formula & symmetry & theory & result & experiment \\
\hline
HgTe & P3221 & DFT-r2SCAN & shear modulus (Hill average) 9.69 GPa; Young's modulus (Hill average) 23.35 GPa; elastic constant C11 24.32 GPa; elastic constant C12 2.71 GPa; elastic constant C13 8.51 GPa; elastic constant C33 34.96 GPa & HgTe (F-43m): shear modulus = 14.6 GPa (290 K, Hill average from single-crystal stiffnesses), Young's modulus = 39.4 GPa (290 K, Hill average from single-crystal stiffnesses) \\
wurtzite AlAs & - & DFT (LDA) & shear modulus (Hill average) 38.99 GPa; Young's modulus (Hill average) 99.77 GPa; energy relative to the P63/mmc structure -177.6 meV/atom & AlAs (F-43m): shear modulus = 44 GPa, Young's modulus = 116 GPa \\
indium gallium aluminum arsenide (In$_{2}$GaAl$_{4}$As$_{7}$) & No. 44 & PET-OMAD-S (machine-learned potential) & shear modulus (Hill average) 31.61 GPa; Young's modulus (Hill average) 81.04 GPa; Poisson's ratio (Hill average) 0.282; Vickers hardness (empirical estimate) 4.774 GPa; longitudinal speed of sound in a polycrystal 4.779 km/s; transverse speed of sound in a polycrystal 2.635 km/s & - \\
sodium bismuth selenide (NaBiSe$_{2}$) & No. 166 & DFT-PBEsol & shear modulus (Hill average) 22.13 GPa; Young's modulus (Hill average) 55.52 GPa; elastic constant C11 77.90 GPa; elastic constant C12 23.06 GPa; elastic constant C13 23.43 GPa & - \\
ZnCd$_{2}$S$_{2}$Se & No. 156 & DFT-PBEsol & shear modulus (Hill average) 20.55 GPa; Young's modulus (Hill average) 55.62 GPa; elastic constant C11 95.46 GPa; elastic constant C12 48.18 GPa; elastic constant C13 43.64 GPa & - \\
indium antimonide (InSb) & - & DFT-PBEsol & shear modulus (Hill average) 20.11 GPa; Young's modulus (Hill average) 52.13 GPa; elastic constant C11 60.46 GPa; elastic constant C12 33.65 GPa; elastic constant C44 26.40 GPa; Poisson's ratio (Hill average) 0.296 & shear modulus = 22.1 GPa (isotropic average of measured elastic constants), Young's modulus = 61.9 GPa (zincblende, isotropic polycrystal average), C11 = 66.7 GPa (300 K), C12 = 36.7 GPa (single crystal, 298 K, adiabatic), C44 = 30.2 GPa (single crystal, 300 K), Poisson's ratio = 0.27 (sphalerite) \\
scandium yttrium nitride (Sc$_{3}$Y$_{2}$N$_{5}$) & No. 12 & MACE-MPA-0 (machine-learned potential) & shear modulus (Hill average) 144.7 GPa; Young's modulus (Hill average) 346.1 GPa & - \\
rutile MnF$_{2}$ & No. 136 & DFT-r2SCAN & shear modulus (Hill average) 29.16 GPa; Young's modulus (Hill average) 79.54 GPa; largest spin moment on one atom 4.604 μB; Poisson's ratio (Hill average) 0.364; longitudinal speed of sound in a polycrystal 5.872 km/s & shear modulus = 30 GPa (single crystal, Voigt-Reuss-Hill average of measured single-crystal constants), ordered moment = 5 μB (rutile, for Mn), Poisson's ratio = 0.346 (rutile, 298 K, Hill average from single-crystal elastic constants, ultrasonic pulse), longitudinal speed of sound = 5.777 km/s (rutile, 298 K, isotropic Hill average from single-crystal elastic constants, ultrasonic pulse) \\
YAl2 & Fd-3m & PET-OMAD-S (machine-learned potential) & shear modulus (Hill average) 55.85 GPa; Young's modulus (Hill average) 134.0 GPa; elastic constant C11 156.0 GPa; elastic constant C12 33.66 GPa; elastic constant C44 52.57 GPa; Poisson's ratio (Hill average) 0.200 & C11 = 171 GPa \\
InAl$_{2}$NP$_{2}$ & No. 119 & DFT (LDA) & shear modulus (Hill average) 47.24 GPa; Young's modulus (Hill average) 122.6 GPa; elastic constant C11 183.4 GPa; elastic constant C12 65.61 GPa; elastic constant C13 78.38 GPa & - \\
cesium lithium sulfide (CsLiS) & No. 194 & DFT-PBEsol & shear modulus (Hill average) 17.25 GPa; Young's modulus (Hill average) 42.48 GPa; elastic constant C11 50.57 GPa; elastic constant C12 15.27 GPa; elastic constant C13 13.54 GPa & - \\
TlAlPAs & No. 156 & DFT (LDA) & shear modulus (Hill average) 31.01 GPa; Young's modulus (Hill average) 80.65 GPa; elastic constant C11 110.4 GPa; elastic constant C12 48.82 GPa; elastic constant C13 37.85 GPa; elastic constant C33 136.8 GPa & - \\